First-principles data

* K2TaNbO6 (P4mm), -0.75% uniaxial strain along [100]: PBE cell volume per atom 13.2 Å^3/atom
* MoReS3Se, sheet: PBEsol (remark: doubtful) electron work function 4.59 eV
* PdNiGeSi (Pmn21), +1.6% biaxial strain in the (001) plane, other dimensions held: PBEsol theoretical E$_{g}$ 0.00 eV
* GaN$_{4}$Sc$_{2}$Y (R-3m), R-3m order with 20% unlike pairs: PBE E$_{f}$ -1.32 eV/atom
* Na$_{3}$NbO$_{8}$ (I-42m), +2% biaxial strain in the (001) plane: PW91 theoretical E$_{g}$ 2.72 eV
* N$_{3}$TaZr$_{2}$ (I4/mmm), +4.5% uniaxial strain along [100], other dimensions held: r²SCAN average nearest-neighbor distance 2.231 angstrom, min. Ta–1NN distance 2.242 angstrom, first-shell Ta bond distance (max.) 2.314 angstrom
* B$_{2}$NP (P3m1), at 1.5 GPa: r2SCAN+D3(BJ) cell volume per atom 9.7 Å^3/atom
* S$_{3}$TiY (Pm-3m): PET-OMat-S (machine-learned potential) E$_{f}$ -1.26 eV/atom
* B1 hafnium nitride: AM05 DOS near E$_{F}$ (about ±0.2 eV) 0.301 states/eV per atom, mean magnitude of the group velocity on the Fermi surface 10.97 10⁵ m/s, Voigt–Reuss–Hill shear modulus 168.9 GPa, aggregate Young's modulus Y (VRH) 424.5 GPa, elastic modulus C$_{11}$ 650.3 GPa, elastic modulus C$_{12}$ 110.6 GPa; vs observed: shear modulus = 141 GPa (isotropic average), Young's modulus = 530 GPa (fcc), C11 = 679 GPa (295 K, neutron scattering), C12 = 119 GPa (295 K, neutron scattering)
* KLaSe$_{6}$Zr$_{2}$ (P4/mmm): r²SCAN E$_{f}$ -1.60 eV/atom
* O$_{3}$PbTa (Pm-3m): optB88-vdW lowest Γ-point phonon frequency excluding acoustic modes (imaginary reported as negative) 63.76 cm^-1
* BaCaNb2O6 (P4/mmm): r²SCAN E$_{f}$ -3.05 eV/atom